Computed values

crystal  symmetry  case  method  remark  result  expt.
tetragonal Ag4 La3 Lu1 O4  I4mm  -  AM05  -  density of states within about 0.4 eV of the Fermi level 0.240 states/eV per atom  -
Na4H2O2BrCl  Pm  -  r2SCAN  -  static dielectric constant 6.5  -
A15 Mo₃Ir  -  -2% strain applied along the [111] axis  mBEEF  -  volume 14.9 Å³ per atom  -
orthorhombic As3 B2 Ga1  Imm2  -  PBEsol  -  theoretical band gap 0.40 eV  -
monoclinic Al1 Na1 S1 Se1  C2  -  HSE06  -  mean distance from Se to its 2 nearest neighbours 2.396 Å; mean distance from S to its 2 nearest neighbours 2.262 Å  -
cubic Pt3 Si1  Pm3̄m  -  LDA  -  volume 14.2 Å³ per atom  -
tetragonal La2 Mg1  P4/mmm  -  PBEsol  -  resistivity times mean free path, ρλ (along c) 23.22 10⁻¹⁶ Ω m²  -
InAl2SbAs2  Immm  -  HISS+SOC  -  density of states within about 0.2 eV of the Fermi level 0.302 states/eV per atom  -
CaN2  I4/mmm  -  PBEsol  -  volume 12.4 Å³ per atom  -
tetragonal Ca1 Cs2 F2 H2  I4/mmm  under 4 GPa pressure  r²SCAN+D3(BJ)  -  theoretical smallest direct gap 3.930 eV  -
trigonal Hf1 Pt1 Se6 Zr1  P3m1  ε_biax = +1% in the (0001) plane, all other strains zero  rVV10  -  lowest optical phonon at the zone centre (negative if imaginary) 19.38 cm⁻¹  -
rhombohedral In1 Pd2  R3m  -  PBEsol  -  formation energy -0.24 eV per atom  In1 Pd2 (Pnma): formation enthalpy = -181.2 kJ/mol (powder, 320 K, liquid-tin solution calorimetry)
hexagonal C1 Ti2 V1  P6₃/mmc  -  SCAN+rVV10  doubtful: it includes the strain energy of another functional's geometry  formation energy -0.38 eV per atom  -
tetragonal silver perrhenate  I4̄  -  r2SCAN  -  electron effective mass 1.55 electron masses  -
hexagonal Ba1 Cd1 O1 Po1  P6₃mc  +0.75% equibiaxial strain in (101̄0)  r2SCAN  -  energy relative to the unstrained cell 0.605 meV/atom; mean in-plane stress, positive in tension 0.421 GPa  -
Ta2MoGa  P4/mmm  -  HSEsol  -  density of states within about 0.2 eV of the Fermi level 0.441 states/eV per atom  -
tetragonal Ag1 As1 Mg1 S4  I4̄  -  AM05  -  hole mass (harmonic mean over directions) 1.444 m_e  -
tetragonal aluminum thiophosphate  I4̄  +0.5% equibiaxial strain in (001)  r2SCAN  -  lattice constant a 5.618 Å; lattice constant c 8.662 Å; density 2.262 g/cm³; mean distance to the nearest neighbour 2.086 Å; shortest distance from P to its first shell of neighbours 2.049 Å; longest distance from P to its first shell of neighbours 2.049 Å  -
trigonal As2 Mg2 Sr1  P3̄m1  +3% strain applied along the [0001] axis  PBEsol  -  mean transverse strain -0.547 %  -
trigonal C1 Hf2  P3̄1m  same cell size and shape as Ta₂C  PBEsol  -  density of states within about 0.2 eV of the Fermi level 0.870 states/eV per atom  -
rhombohedral C2 O6 Rb1 Sc1  R3̄  -  PBEsol  -  theoretical band gap 3.52 eV  -
trigonal Ba3 O2 P2 Se6  P3̄m1  +1.5% equibiaxial strain in (0001)  r2SCAN  -  theoretical band gap 1.46 eV  -
Sr2PtZn  Amm2  -  HSE06  -  bulk modulus 33 GPa  -
hexagonal Ag1 Cu6 Si1  P6̄m2  -  AM05  -  density of states within about 0.2 eV of the Fermi level 0.298 states/eV per atom  -
AgTl2TaO4  Cm  -  N12  doubtful  hole mass (harmonic mean over directions) 1.652 m_e  -
rhombohedral Ag1 O1 Se1 Y1  R3̄m  -  DSH+SOC  -  theoretical smallest direct gap 1.971 eV  -
monoclinic K2 Sc1 Te4 Y1  P2/m  -  PBEsol+D3(BJ)-ATM  -  bulk modulus 36 GPa  -
orthorhombic Al4 Ni1 Pt1  Cmmm  -  EAM (force field)  doubtful: it relaxed to a cell whose proportions differ from the given one's by over 8%  bulk modulus 135 GPa  -
CsPbBr3  R-3c  -1.5% biaxial strain in the (0001) plane  HSE06  -  volume 41.2 Å³ per atom  unstrained CsPbBr3 (Pnma): volume = 39.66 Å³/atom (293 K, diffraction)
rhombohedral ordered Mg₀.₅Cd₀.₂₅Zn₀.₂₅O  R3m  -  r²SCAN-L  -  theoretical smallest direct gap 1.724 eV  -
cubic In2 O1 Sc6  Fm3̄m  -  PBEsol  -  Poisson's ratio (Hill average) 0.263; longitudinal speed of sound in a polycrystal 5.438 km/s; transverse speed of sound in a polycrystal 3.085 km/s; elastic Debye temperature 379.8 K  -
PbCd2ZnSe4  Pm  -2.4% biaxial strain in the (001) plane  HSE06  -  lowest optical phonon at the zone centre (negative if imaginary) 21.65 cm⁻¹  -